Computed values

Crystal & Symmetry & Method & Result & experiment \\
\hline
rhombohedral CaSnN2 & R-3m & DD-RSH-CAM with spin-orbit coupling & computed electronic band gap 2.88 eV & band gap 2.3 eV (UV-vis diffuse reflectance) \\
orthorhombic AcNi$_{2}$Al$_{3}$ & No. 63 & PBE & mass per unit volume 6.59 g/cm^3; energy relative to competing phases -10 meV/atom; cohesion energy 4.49 eV atom⁻¹; Fermi-level density of states 0.48 per eV per atom & - \\
Si: the Si(001) surface with 1 Ge, 1 O, 1 Si and 3 H added, structure 3298d7 & - & PBEsol & energy relative to the initial configuration -0.08 eV & - \\
monoclinic ScZrPo$_{2}$Te$_{2}$ & No. 10 & r2SCAN+rVV10 & formation energy per atom -0.95 eV atom⁻¹ & - \\
LuCoGe3 & Cmmm & r²SCAN & volume 17.3 Å³/atom & - \\
HfO2: monoclinic HfO2 with 2 Ta added, and 2 Hf and 1 O removed, in charge state +2, structure 4d1f4c & - & r²SCAN & energy relative to the initial configuration -0.48 eV & - \\
sulvanite-type Cu$_{3}$TaS$_{4}$ & - & r2SCAN+rVV10 & mass per unit volume 5.13 g/cm^3; energy relative to competing phases -39 meV/atom; cohesion energy 4.83 eV atom⁻¹ & - \\
GaAs with 1.5×10¹⁴ cm⁻³ Hg at +0.6% strain & - & effective-mass theory with HSE06 parameters and dopant level & E$_{B}$ 30.4 meV; r$_{rms}$ 3.17 nm & - \\